Simulation summary

Ca2B2O5 (space group P21/c) by r²SCAN → atomic volume 12 Å3/atom; vs observed: volume = 11.98 Å³/atom (diffraction)
Ca2ScOsO6 (space group P21/c), at 300 K by r²SCAN → frequency at 50% cumulative lattice thermal conductivity for 100 nm grains 87 1/cm, frequency at 90% cumulative lattice thermal conductivity for 100 nm grains 203 1/cm